Computed values

| crystal | space group | system | method | remark | result | experiment |
|---|---|---|---|---|---|---|
| Pd2NpSi2 | I4/mmm | biaxial ε_∥ = +2.4%, (110) plane | HSE06 | not the ground state; doubtful: the result may have an error that comes from the set-up or the analysis | maximum spin magnetic moment on a single atom 3.771 μB | - |
| RuRbF6 | R-3m | - | HSE06 | - | maximum spin magnetic moment on a single atom 2.279 μB | - |
| Ti2NaCl6 | P-31m | - | LDA | - | maximum spin magnetic moment on a single atom 1.111 μB | - |
| MnRhAsO | Pmmn | spins parallel | LDA | - | maximum spin magnetic moment on a single atom 2.722 μB | - |
| TaMoTiO6 | P-31c | -3% [11-20] uniaxial strain | r2SCAN | - | maximum spin magnetic moment on a single atom 2.405 μB; strain energy E_s 8.940 meV/atom; uniaxial stress σ (positive in tension) -8.131 GPa | - |
| MnCs2F6 | P-3m1 | biaxial ε_∥ = +2%, (0001) plane | HSE06 | - | maximum spin magnetic moment on a single atom 2.889 μB | - |
| K2CuC2O6 | Fdd2 | at 3 GPa | r2SCAN+D3(BJ) | - | maximum spin magnetic moment on a single atom 0.667 μB | - |
| Ga3InFe2Se8 | C2 | opposite spins on successive (001) layers | WC | - | maximum spin magnetic moment on a single atom 3.240 μB | - |
| FeCs3Se4 | I4/mmm | - | SCAN+rVV10 | not the ground state | maximum spin magnetic moment on a single atom 3.202 μB | - |
| MnZrMg2N4 | P2/m | - | AM05 | - | maximum spin magnetic moment on a single atom 2.644 μB | - |
| Mn5Li6SbO12 | C2/m | - | PBE+U | - | maximum spin magnetic moment on a single atom 4.590 μB | - |
| NiLiRb2F6 | Fm-3m | opposite spins on successive (001) layers | AM05 | doubtful: the cells may differ in a second way, such as a distortion that only some of them made, so their differences needn't come from the stated change | maximum spin magnetic moment on a single atom 0.766 μB | - |
| Mo3Ni2O8 | P6_3mc | (0001) plane strained biaxially by +2%, remaining dimensions unchanged | HSE06 | doubtful: a label or description may not fit the structure that was computed | maximum spin magnetic moment on a single atom 1.734 μB | unstrained Mo3Ni2O8 (hexagonal, polar honeycomb M2Mo3O8 type, P63mc): ordered moment = 1.47 μB (single crystal, for Ni, 2 K, single-crystal neutron diffraction) |
| FeRbO6I | P312 | at 10 gigapascals | PBEsol | - | maximum spin magnetic moment on a single atom 1.675 μB | - |
| NbFeSr2O6 | C2/m | +2.4% [010] uniaxial strain | MS-PBEl | not the ground state | maximum spin magnetic moment on a single atom 0.991 μB | - |
| TmLiS2 | R-3m | - | r2SCAN | - | maximum spin magnetic moment on a single atom 1.844 μB | - |
| C20H12N4NiS8 | P-1 | at 2 GPa | HSE06+D3(BJ) | - | maximum spin magnetic moment on a single atom 0.240 μB | - |
| Li2MnCl4 | I-42m | spins parallel | PBEsol | - | maximum spin magnetic moment on a single atom 4.332 μB | - |
| RuLaBa2O6 | R-3 | - | WC | - | maximum spin magnetic moment on a single atom 1.744 μB | RuLaBa2O6 (P-1): ordered moment = 1.96 μB (powder, for Ru, neutron diffraction) |
| Al3MnNi2Y3 | P-62m | ↑↑↓ spin order | LDA | - | maximum spin magnetic moment on a single atom 1.920 μB | - |
| Co4NiVS8 | R3m | +3% biaxial strain in the (0001) plane, other dimensions held | r2SCAN | - | maximum spin magnetic moment on a single atom 2.241 μB; strain energy E_s 23.45 meV/atom; mean in-plane stress σ_∥ (positive = tensile) 7.791 GPa | - |
| VSe | Cmcm | +1.5% [010] uniaxial strain | PBEsol | - | maximum spin magnetic moment on a single atom 2.018 μB; strain energy E_s 0.545 meV/atom; uniaxial stress σ (positive in tension) 0.807 GPa | - |
| C30H16N9 | P-1 | - | BEEF-vdW | - | maximum spin magnetic moment on a single atom 0.079 μB | - |
| BaCu3O4 | Cmmm | - | OFR2 | doubtful | maximum spin magnetic moment on a single atom 0.433 μB | - |